r2SCAN+U run on wurtzite manganous oxide finished: compression modulus = 118 GPa [experimental value: MnO (manganosite, Fm-3m): bulk modulus 148 GPa (isothermal)]
derived from the RPA on the spins' coupling (on r2SCAN+U's orbitals) run on chromium monouranate (CrUO4) (space group Pbcn) (remark: too small to rank the orders) finished: ΔE_RPA = E(FM) − E(lowest antiparallel order) = -2 meV per magnetic atom
r2SCAN+DMFT at 400 K with U = 3.4 eV and J = 0.41 eV run on RuGaO4 (space group P2_1/c), u: 3.4, j: 0.41, double counting: following, bands: r2scan, kelvin: 400 finished: smaller of the magnetic-ion shares of the valence and conduction band edge states in DMFT, taken as 0 when no gap exists or a wide band sets it = 0.00 %
the RPA on formation and cohesion (on r2SCAN's orbitals) run on gamma-eucryptite (AlLiSiO4) finished: cohesive energy E_coh from ACFDT-RPA = 5.78 eV atom⁻¹, RPA-calculated E_form = -3.07 eV atom⁻¹ [experimental value: AlLiSiO4 (eucryptite): formation enthalpy -3.1438 eV/atom (298.15 K)]
derived from DFT (r2SCAN) run on chalcopyrite CdGeP2 (space group I-42d) finished: band gap of the r2SCAN starting point for G0W0 = 1.25 eV
hybrid DFT (HSE06) run on Y2PbF8 (space group C2/m) finished: computed smallest direct gap = 7.45 eV
HSE06, without spin-orbit coupling run on chalcopyrite NaPN2 (space group I-42d) finished: computed absorber band gap in the cell = 6.17 eV
hybrid DFT (HSE06) run on Al2Sr3N4 (space group Pnna) finished: computed bandgap energy = 3.01 eV
DFT (r2SCAN) run on Pd5Ni3 (space group P4/mmm) finished: average volume per atom = 13.4 Å^3/atom
hybrid DFT (HSE06) run on alpha-tungstia (space group P4/nmm) finished: elastic modulus E at the HSE06 level = 243 GPa, HSE06 shear modulus G = 98 GPa, volumetric elastic modulus = 156.4 GPa [experimental value: WO3 (P21/c): bulk modulus 27 GPa]
DFT (r2SCAN) run on Cu3Au-type Mn3Ge finished: E_form = -0.13 eV atom⁻¹
r2SCAN+U run on alpha-bismuth iron oxide finished: largest site-resolved magnetic moment = 3.89 Bohr magnetons, volume magnetization μ0M = 0.00 T, FM stabilisation energy against the most favourable competing order = -210 meV per magnetic atom [experimental value: ordered moment 3.9 μB (for Fe, give or take 0.2, including the spin that spreads onto neighbouring oxygen, at 5 K, by inelastic neutron scattering, on a single crystal); BiFeO3 (R3c): saturation magnetisation 0.01488 T (film, 298 K, weak ferromagnetism, maximum field 2387 kA/m)]
DFT (r2SCAN) run on Co5Ti4Mg (space group R-3m), (10-14) slab finished: specific surface energy = 2.50 J/m^2
DFT (r2SCAN) run on Nd2MnGa6 (space group Fm-3m), (311) surface finished: specific surface energy = 1.27 J/m^2
HSE06 with spin-orbit coupling run on SnTl2Sb2S6 (space group P-3) finished: Eg,dir − Eg (HSE06+SOC) = 0.16 eV, decrease in the HSE06 bandgap on including SOC = 0.03 eV
diffusion Monte Carlo on cohesion (with LDA's fixed nodes) run on norbergite (Mg3SiO4F2) finished: diffusion Monte Carlo cohesive energy = 5.61 eV atom⁻¹
DFT (r2SCAN) run on InVRu2 (space group P4/mmm) finished: ρ_calc = 10.26 g/cm^3, energy relative to the most stable decomposition products = -1 meV/atom, cohesive energy = 5.18 eV atom⁻¹, electronic DOS g(EF) = 0.46 per eV per atom
DFT (r2SCAN) run on CaBeO2 (space group P3121), (11-22) surface finished: specific surface energy = 1.46 J/m^2
DFT (r2SCAN) run on pyrochlore lanthanum dititanate finished: E_form = -3.59 eV atom⁻¹
DFT (r2SCAN) run on MnNi6As (space group P4/mmm) finished: ρ_calc = 8.92 g/cm^3, energy relative to the most stable decomposition products = 31 meV/atom, cohesive energy = 4.40 eV atom⁻¹, electronic DOS g(EF) = 0.54 per eV per atom
DFT (r2SCAN) run on AlSiCN (space group Pca2_1) finished: compression modulus = 218 GPa
r2SCAN+rVV10 run on diamond-cubic germanium finished: E_form = 0.00 eV atom⁻¹
DFT (r2SCAN) run on Mn2TiO6 (space group P-31m) finished: average volume per atom = 9.4 Å^3/atom
DFT (r2SCAN) run on LiNiSn (space group Pnma) finished: average volume per atom = 16.9 Å^3/atom
r2SCAN+rVV10 run on Mg2SrSb2 (space group P-3m1) finished: E_form = -0.93 eV atom⁻¹
r2SCAN+U run on CsCo3O6 (space group C2/m) finished: shear modulus = 31 GPa, Young modulus = 80 GPa
r2SCAN+D3 run on churchite-(Y) (YPO4·2H2O) finished: exfoliation energy per unit area = 50.2 meV Å⁻²
DFT (r2SCAN) run on NiPrO3 (space group R-3c) finished: compression modulus = 193 GPa
DFT (r2SCAN) run on OsTc3 (space group P6_3/mmc) finished: average volume per atom = 14.1 Å^3/atom
the RPA on formation and cohesion (on r2SCAN's orbitals) run on Li8Sb2Te (space group I4/mmm) finished: RPA-calculated E_form = -0.853 eV atom⁻¹, cohesive energy E_coh from ACFDT-RPA = 2.59 eV atom⁻¹
the RPA on formation and cohesion (on r2SCAN's orbitals) run on ordered Mg0.25Zn0.75S (space group P-43m) finished: RPA-calculated E_form = -1.183 eV atom⁻¹, cohesive energy E_coh from ACFDT-RPA = 3.14 eV atom⁻¹
DFT (r2SCAN) run on AlMnMg (space group Imma) finished: E_form = -0.12 eV atom⁻¹